Simulation summary

| Crystal | Symmetry | Case | Theory | Remark | Result | expt. |
|---|---|---|---|---|---|---|
| IrCo5 | P-62m | Zn_Co (next to 9 Co and 3 Ir), 1 in 30 | DFT (r2SCAN) | - | lattice parameter a 4.402 Å; c 4.100 Å; average bond length at the dopant site (12 nearest neighbors) 2.554 Å; ΔV_atom/V_atom 0.418 % | - |
| Al2Se2Te | I4_1md | As_Se, 1 in 16 | hybrid DFT (HSE06) | - | computed largest Eg near the Fermi energy 1.882 eV; computed highest occupied to lowest unoccupied eigenvalue gap 1.147 eV; total spin moment per cell 1 μ_B; largest local spin magnetic moment μ_spin 0.329 μ_B | - |
| NpSe3 | P2_1/m | 2D form, 1 layer | r²SCAN+D3(BJ) | - | net spin moment 0.75 Bohr magnetons per atom | - |
| Nb2Ni2GeSi | Pmc2_1 | - | OFR2 | - | near-Fermi-level density of states (DOS, window half-width ≈ 0.4 eV) 0.622 states/eV per atom | - |
| Ta3TiC4 | R-3m | (11-20)-oriented surface, 4.7 Å film | DFT-PBEsol | - | E_vac − EF 4.13 eV | - |
| Au3Zn | P-6m2 | (11-20)-oriented surface, 4.4 Å film | hybrid DFT (HSE06) | - | computed bandgap 0.00 eV | - |
| CsMg4SbBi2 | P4/mmm | neutral Bi interstitial, 32-atom cell | hybrid DFT (HSE06) | doubtful | total spin moment per cell 0.000 μ_B; largest local spin magnetic moment μ_spin 0.000 μ_B | - |
| Nb3W3Mo2 | Immm | (010)-oriented surface, 9.0 Å film | hybrid DFT (HSE06) | - | E_vac − EF 4.66 eV | - |
| monoclinic Ag2CO3 | - | Ir_Ag, 6.25% Ir | hybrid DFT (HSE06) | - | computed largest Eg near the Fermi energy 1.389 eV; computed highest occupied to lowest unoccupied eigenvalue gap 1.389 eV | undoped Ag2CO3 (monoclinic, P21/m): band gap 2.5 eV |
| MAX-phase Mo2GaC | - | In_Mo, 1 in 16 | r²SCAN+SOC | - | near-Fermi-level density of states (DOS, window half-width ≈ 0.4 eV) 0.546 states/eV per atom | - |
| CdHg5STe5 | Cm | neutral Te-on-Hg antisite (site 5 of 5), 36-atom cell | r²SCAN+D3(BJ)-ATM | - | computed highest occupied to lowest unoccupied eigenvalue gap 0.077 eV | - |
| La2NSeF | C2/m | - | DFT (r2SCAN) | - | me* 1.03 m₀ | - |
| Ta2Mo | C2/m | W substituting for Mo, 1 in 12 | OFR2 | doubtful: it includes the strain energy of another functional's geometry | substitutional energy 0.17 eV | - |
| Au2SnSb | R3m | (11-20) surface, 8.3 Å film | vdW-DF-cx | - | E_vac − EF 4.26 eV | - |
| Cd4HgS4Se | R3m | - | PET-OMAD-S (machine-learned potential) | - | atomic volume 25.5 Å^3/atom | - |
| Mg2Eu | - | (10-10) film, about 11 Å thick, with Y for the outermost Eu | DFT-PBEsol | - | E_vac − EF 3.35 eV | - |
| CrIrAl2 | Fm-3m | (110) surface, 4.2 Å film | hybrid DFT (HSE06) | doubtful: it includes the strain energy of another functional's geometry | surface energy per unit area 1.82 J/m^2 | - |
| V6WMo | Amm2 | Fe substituting for Mo, 1 in 4 | DFT (r2SCAN) | - | near-Fermi-level density of states (DOS, window half-width ≈ 0.4 eV) 1.168 states/eV per atom | - |
| Sb4SiSe8 | F-43m | - | DFT (r2SCAN) | - | energy at which optical absorption first reaches 10 per micrometre 1.682 eV; reflectance at 589 nm 41.57 %; real refractive index (589 nm) 4.449; extinction coefficient k at 589 nm 0.875; real refractive index (193 nm) 1.245; extinction coefficient k at 193 nm 1.836 | - |
| Bi2InSe4I | C2/m | neutral Se_Bi, 24-atom cell | DFT (r2SCAN) | - | mean radial displacement of the defect's first coordination shell (positive outward) 0.024 Å; maximum atomic displacement in the host lattice 0.295 Å | - |
| tetra-auricupride (AuCu) | - | Pt_Au, 1 in 16 | TASK | - | near-Fermi-level density of states (DOS, window half-width ≈ 0.4 eV) 0.245 states/eV per atom | - |
| YNiO3 | R-3c | neutral v_Y, 40-atom cell, from the pure elements | DFT-PBEsol | doubtful: the cell's symmetry or starting geometry may have kept it from a lower structure | formation energy E_f 9.85 eV | - |
| orthorhombic CaGeO3 perovskite | - | - | HISS | - | computed largest Eg near the Fermi energy 5.083 eV; computed highest occupied to lowest unoccupied eigenvalue gap 5.083 eV | - |
| wurtzite-stannite Cu2ZnGeS4 | Pmn2_1 | Br_S (site 2 of 3), 1 in 16 | hybrid DFT (HSE06) | - | substitutional energy 1.25 eV | - |
| CsTaAsPO8 | Cm | - | mTASK | doubtful | me* 1.66 m₀ | - |
| ordered Mg0.75Zn0.25Au | P4/mmm | (110)-oriented surface, 9.2 Å film | vdW-DF2 | - | near-Fermi-level density of states (DOS, window half-width ≈ 0.2 eV) 0.347 states/eV per atom | - |
| CaCuIn2 | Cmcm | - | BLYP | - | near-Fermi-level density of states (DOS, window half-width ≈ 0.2 eV) 0.347 states/eV per atom | - |
| Sr2Pd2Ag | P4/mbm | Pt_Pd, 1 in 12 | MS-PBEl | - | near-Fermi-level density of states (DOS, window half-width ≈ 0.4 eV) 0.430 states/eV per atom | - |
| Nb2Ni | C2/m | - | hybrid DFT (HSE06) | - | near-Fermi-level density of states (DOS, window half-width ≈ 0.4 eV) 0.640 states/eV per atom | - |
| Fe5Si | P-3m1 | - | hybrid DFT (HSE06) | doubtful: it includes the strain energy of another functional's geometry | formation energy per atom -0.04 eV per atom | - |
| double perovskite Sr2CuWO6 | - | - | hybrid DFT (HSE06) | - | largest local spin magnetic moment μ_spin 0.786 μ_B | ordered moment 0.57 μB (for Cu, 3 K, high-flux neutron powder diffraction) |
| La2Zn4Al3Si | P-4m2 | - | DFT-PBEsol | - | near-Fermi-level density of states (DOS, window half-width ≈ 0.4 eV) 0.293 states/eV per atom | - |